DFT results

Crystal & Symmetry & System & measured & Theory & Result \\
\hline
MgNb2O6 & P42/mnm & - & MgNb2O6 (Pbcn): formation enthalpy = -2576 kJ/mol (powder, DSC heat of reaction of MgO with Nb2O5) & r2SCAN+rVV10 & energy of formation -3.0 eV/atom \\
Mn2Pt6B & No. 225 & - & - & DFT (r2SCAN) & shear modulus 58 GPa; Young's modulus 159 GPa \\
Li2CuO2 (lithium cuprate) & No. 12 & - & Li2CuO2 (Immm): formation enthalpy = -780.6 kJ/mol (powder, 298 K, HCl solution calorimetry at room temperature) & DFT (r2SCAN) & energy of formation -1.5 eV/atom \\
wolframite indium tantalate & - & - & - & hybrid DFT (HSE06) & calculated band gap 5.3 eV \\
Mn6Fe7 & No. 166 & - & - & DFT (r2SCAN) & net moment 0.0 μB/atom \\
La3InBr3 & Pm-3m & - & - & r2SCAN+rVV10 & volume 34 Å³/atom \\
La2NiMnO6 (lanthanum nickel manganite) & No. 14 & - & - & r2SCAN+U & energy of formation -2.8 eV/atom \\
In3GaSb4 & P-43m & (100) surface & - & r2SCAN+rVV10 & surface energy 0.7 J/m2 \\
Co3Pb5Si & C2/m & - & - & DFT (r2SCAN) & bulk modulus 76 GPa \\
ZrWTc2 & Fm-3m & - & - & DFT (r2SCAN) & mean energy of a set of vacancies 2.37 eV \\
YZn15V16O48 & No. 1 & - & - & r2SCAN+U & density 5.13 g/cm³; energy above competing phases 39 meV/atom \\
Sc2OsRh & No. 225 & (110) face & - & DFT (PBEsol) & surface energy 2.2 J/m2 \\